DFT results

Formula	Space group	Case	Theory	Remark	Result	measured
InSe	P63/mmc	-	DFT-LDA	-	DOS at the Fermi level 0.296 states/eV per atom; Fermi-surface average of vF 8.156 10⁵ m/s	-
CuRu3Al2	P-3m1, #164	-	PET-OMat-S (machine-learned potential)	-	volume 13 Å^3/atom	-
CeB3C3	R3m, #160	(0001)-plane biaxial strain: +3%	GGA-PBE	-	highest spin moment of any atom 0.110 μB	-
HfNbO4	P-4m2, #115	+3.6% uniaxial deformation along [001], cell otherwise fixed	PET-OMAD-S (machine-learned potential)	-	energy difference ΔE with respect to the unstrained lattice 11.25 meV/atom; axial stress under uniaxial loading (tensile positive) 8.786 GPa	-
MgZnTe2O8	P2, #3	-	GGA-PBE	doubtful	direction-averaged hole mass mh (harmonic mean) 4.073 mₑ	-
Al3In	Pm-3m	+1.5% biaxial strain in the (111) plane, other dimensions held	MACE-MPA-0 (machine-learned potential)	-	energy difference ΔE with respect to the unstrained lattice 2.769 meV/atom; average in-plane stress (tensile positive) 1.481 GPa	-
ε-AuSn2	-	(001)-plane biaxial strain: -0.75%	PET-MAD-S 1.6 (machine-learned potential)	-	volume 25 Å^3/atom	unstrained AuSn2 (Pbca): volume 23.88 Å³/atom (diffraction)
Hf2ZrGeO8	P2, #3	-	r²SCAN	doubtful: it includes the strain energy of another functional's geometry	formation energy from the elements -3.3 eV/atom	-
lead(II) fluoride	Fm-3m, #225	(111)-plane biaxial strain: -3%	PET-OMAD-S (machine-learned potential)	-	volume 17 Å^3/atom	unstrained PbF2 (Fm-3m): volume 18.02 Å³/atom (diffraction)
InAlSb2	R3m	+6.75% shear strain between [1-100] and [0001]	GGA-PBE	-	mean nearest-neighbour distance 2.734 Å; smallest first-neighbour distance of aluminum 2.693 Å; distance from aluminum to the furthest atom in its first coordination sphere 2.779 Å	-
SiGe	P63/mmc, #194	-	GGA-PBE	-	volume 18 Å^3/atom	-
AuScSn2O6	Pmm2, #25	7.5 GPa	PET-MAD-S 1.6 (machine-learned potential)	-	volume 12 Å^3/atom	-